First-principles data

Compound  Space group  Functional  V/N [A^3/atom]  experiment
Mg3ScS4  Cmmm  r2SCAN meta-GGA  17.8  -
Sc4HfP5  Immm  r2SCAN meta-GGA  18.5  -
Cd3PI2Br  Pm  r2SCAN+rVV10  34.1  -
Ti2Pt3Al  Cmmm  r2SCAN meta-GGA  15.1  -
Cs2Re2S5  R-3c  r2SCAN+rVV10  28.7  volume 29.16 Å³/atom (diffraction)
MnAl3  Pmmn  r2SCAN meta-GGA  14.3  -
C10H16Ga2  P21/c  r2SCAN+rVV10  9.0  -
Ba3La3ScTe8  R-3m  r2SCAN+rVV10  39.0  -
Sr2Ir3Zn2  C2/m  r2SCAN meta-GGA  20.2  -
Ba2CaB2S6  C2/m  r2SCAN meta-GGA  24.2  -
ordered Mg1.5Zn0.5Rh  Cmmm  r2SCAN meta-GGA  15.3  -
Mg2ZrS4  P4122  r2SCAN meta-GGA  21.7  -
Sr2Pd5Ag12  R-3m  r2SCAN meta-GGA  19.1  -
La2AuAl3  P63/mmc  r2SCAN meta-GGA  21.9  -
Ca3Mg2Fe(CO3)6  P-1  r2SCAN+U  10.8  -
CaSb3  P-1  r2SCAN+rVV10  29.8  -
BaUTiO6  P21/c  r2SCAN meta-GGA  15.5  volume 15.32 Å³/atom (diffraction)
MgCoGa3  Pnma  r2SCAN meta-GGA  15.9  -
MnTe2O5  P42/nbc  r2SCAN+U  15.7  volume 15.85 Å³/atom (diffraction)
EuCo3O6  C2/m  r2SCAN+U  11.1  -
Nb6RuIr5  C2/m  r2SCAN meta-GGA  15.8  -
Rb2TiCl5F  I4mm  r2SCAN+rVV10  25.8  -
Na2MnSnI6  R3  r2SCAN+U+rVV10  36.4  -
VZnGa  P4/nmm  r2SCAN meta-GGA  14.6  -